First-principles data

MACE-MPA-0 (machine-learned potential) predicts that hexagonal CuTa [P-6m2] (remark: without LO-TO splitting) has an ω_max(Γ) of 163 1/cm. DFT (PBEsol) gives monoclinic ordered Sc0.5In0.5WN3 [Pm] (-3% (100) biaxial strain) (remark: without LO-TO splitting) an ω_max(Γ) of 974 1/cm. r2SCAN meta-GGA gives tetragonal ordered LiIn0.5Ga0.5Se2 [I-4] (at 1.5 GPa) (remark: without LO-TO splitting) an ω_max(Γ) of 383 1/cm. SevenNet-0+D3(BJ) (machine-learned potential) gives monoclinic AlRhBr6 [C2] (remark: without LO-TO splitting) an ω_max(Γ) of 267 1/cm. HSE06 hybrid DFT gives SrMgPt2Si2 [P-3m1] (remark: without LO-TO splitting) an ω_max(Γ) of 340 1/cm. rigid-ion Morse (force field) gives orthorhombic ScGdO3 [Pnma] (under uniaxial strain of -3% in the [001] direction) (remark: without LO-TO splitting) an ω_max(Γ) of 747 1/cm. Experimentally, unstrained ScGdO3 (Pnma) has a highest zone-centre phonon of 669 cm⁻¹ (single crystal, polarized Raman scattering at room temperature). MACE-MPA-0 (machine-learned potential) gives cubic Cr2Nb [Fd-3m] (keeping the VCr2 lattice) (remark: without LO-TO splitting) an ω_max(Γ) of 405 1/cm. DFT (PBEsol) gives rhombohedral Sr4As2HBr [R-3m] (remark: without LO-TO splitting) an ω_max(Γ) of 616 1/cm. DFT (PBEsol) predicts that HfSc3Ga4Sb4 [I4mm] (remark: without LO-TO splitting) has an ω_max(Γ) of 261 1/cm. r2SCAN meta-GGA gives rock-salt CdS (uniaxial ε_[001] = +4.5%, ε_⊥ = 0) (remark: without LO-TO splitting) an ω_max(Γ) of 141 1/cm. Experimentally, CdS (F-43m) has a highest zone-centre phonon of 246 cm⁻¹ (film, 4.1 nm, 100 K, in situ resonant Raman). PET-OMat-S (machine-learned potential) gives orthorhombic Al3Ni5 [Cmmm] (-1% (100) biaxial strain) (remark: without LO-TO splitting) an ω_max(Γ) of 396 1/cm. DFT (PBEsol) predicts that orthorhombic InPt2Zn [Pmm2] (+0.5% (010) biaxial strain) (remark: without LO-TO splitting) has an ω_max(Γ) of 197 1/cm. PET-OMAD-S (machine-learned potential) gives NiP2 [Pnnm] (remark: without LO-TO splitting) an ω_max(Γ) of 444 1/cm. DFT-LDA predicts that orthorhombic AlGaPN [Pmm2] (remark: without LO-TO splitting) has an ω_max(Γ) of 593 1/cm. Stillinger-Weber (force field) predicts that rhombohedral Hg2CdS2Se [R3m] (remark: without LO-TO splitting) has an ω_max(Γ) of 347 1/cm. HSEsol gives tetragonal ordered In0.5Al0.5As0.25Sb0.75 [P-4m2] (remark: without LO-TO splitting) an ω_max(Γ) of 341 1/cm. HSE06 hybrid DFT gives rhombohedral Al3Sc2Ge [R-3m] (remark: without LO-TO splitting) an ω_max(Γ) of 454 1/cm. DFT (PBEsol) gives RaMg2TeS2 [Immm] (remark: without LO-TO splitting) an ω_max(Γ) of 306 1/cm. DFT (PBEsol) predicts that monoclinic WO3 [P2_1/c] (+1.2% [001]/[010] shear strain) (remark: without LO-TO splitting) has an ω_max(Γ) of 1059 1/cm. DFT (PBEsol) predicts that rhombohedral CrV4 [R-3m] (+1.5% [11-20]/[0001] shear strain) (remark: without LO-TO splitting) has an ω_max(Γ) of 281 1/cm. Stillinger-Weber (force field) gives orthorhombic ordered Cd0.25Zn0.75Se0.75Te0.25 [Pmm2] (remark: without LO-TO splitting) an ω_max(Γ) of 319 1/cm. PET-OMat-S (machine-learned potential) gives hexagonal InAuTi [P6_3/mmc] (remark: without LO-TO splitting) an ω_max(Γ) of 188 1/cm. MACE-MPA-0+D3(BJ) (machine-learned potential) gives monoclinic MgCa2TeO6 [C2/m] (remark: without LO-TO splitting) an ω_max(Γ) of 741 1/cm. DFT (PBEsol) gives tetragonal ordered Ga0.5Al0.5P [P-4m2] (remark: without LO-TO splitting) an ω_max(Γ) of 451 1/cm. AM05 gives monoclinic ZnSr2O2Cl2 [C2/m] (remark: without LO-TO splitting) an ω_max(Γ) of 704 1/cm. DFT-LDA predicts that VO2(R) (at 10 GPa) (remark: without LO-TO splitting) has an ω_max(Γ) of 770 1/cm. When VO2 (low-temperature phase, P21/c) at ambient pressure is measured, the highest zone-centre phonon is 710 cm⁻¹ (infrared-active, E perpendicular to a_m, infrared spectroscopy). DFT (PBEsol) predicts that tetragonal LuSeF [P4/nmm] (remark: without LO-TO splitting) has an ω_max(Γ) of 313 1/cm. PET-OMat-S+D3(BJ) (machine-learned potential) gives monoclinic Li2TeIBr5 [Cm] (under uniaxial strain of -1% in the [100] direction) (remark: without LO-TO splitting) an ω_max(Γ) of 277 1/cm. DFT (PBEsol) gives trigonal CdSnS2 [P-3m1] (keeping the SnHgS2 lattice) (remark: without LO-TO splitting) an ω_max(Γ) of 326 1/cm. DFT (PBEsol) gives orthorhombic ordered Hg0.8Zn0.2Se0.4Te0.6 [Imm2] (remark: without LO-TO splitting) an ω_max(Γ) of 180 1/cm. HSE06 hybrid DFT gives WGe2 [I4/mmm] (+2% biaxial strain in the (001) plane) (remark: without LO-TO splitting) an ω_max(Γ) of 282 1/cm. MACE-MPA-0 (machine-learned potential) gives orthorhombic ordered Sn0.25Si0.25Ge0.5 [Pmc2_1] (remark: without LO-TO splitting) an ω_max(Γ) of 301 1/cm.